{"formula": "In3Ga2AlN6", "sg": "P3m1", "case": "-1.5% uniaxial strain along [11-20]", "xc": "GGA-PBEsol", "lattice parameter a [Å]": 3.343, "unit cell dimension c [Å]": 16.47, "density [g cm⁻³]": 6.261, "average distance from each atom to its closest neighbor [Å]": 2.000, "minimum distance from Ga to its nearest neighbors [Å]": 1.923, "longest Ga bond length in the first coordination shell [Å]": 2.022}
{"formula": "ScInGa2O6", "sg": "R3", "xc": "SevenNet-0 (machine-learned potential)", "volume per atom [Å^3/atom]": 11.3}
{"formula": "CdZnSSe", "sg": "P3m1", "case": "-0.75% biaxial strain in the (0001) plane", "xc": "HSE06@PBE", "calculated E_g^dir [eV]": 1.635, "experiment": "Cd0.5Zn0.5S0.5Se0.5 (wurtzite, P63mc): band gap = 2.43 eV (film, 300 K, optical transmission)"}
{"formula": "monoclinic PtNi3Pb2Si2", "sg": "Pm, #6", "xc": "SevenNet-l3i5 (machine-learned potential)", "volume per atom [Å^3/atom]": 16.6}
{"formula": "rutile vanadium dioxide", "xc": "PBE+rVV10L", "calculated energy gap [eV]": 0.00, "experiment": "VO2 (monoclinic M1, P21/c): band gap = 0.7 eV (approximate, insulating phase below 68 C)"}
{"formula": "PbGeSe2Te", "case": "2D sheet", "xc": "r²SCAN", "remark": "doubtful", "WF [eV]": 5.97}
{"formula": "Co9Zn7Sb2As6", "sg": "Fm-3m", "xc": "GGA-PBE", "lattice parameter a [Å]": 11.35}
{"formula": "dhcp aluminum", "sg": "P6_3/mmc, #194", "case": "at 6 GPa", "xc": "GGA-PBEsol", "lowest q = 0 optical phonon frequency ν_opt (minus sign if imaginary) [cm⁻¹]": 100.3}
{"formula": "monoclinic carbon dioxide", "sg": "C2/c, #15", "xc": "GGA-PBEsol", "average distance from the C site to its 4 nearest neighbors [Å]": 1.395}
{"formula": "Tl2InSbS4", "sg": "I-42m", "xc": "PBE0", "calculated energy gap [eV]": 2.27}
{"formula": "monoclinic Au2Ni3In2", "sg": "Cm, #8", "xc": "r²SCAN", "calculated energy gap [eV]": 0.00}
{"formula": "tetragonal CrNbS2O10", "sg": "P4, #75", "xc": "GGA-PBE", "magnetic moment [μB per atom]": 0.19}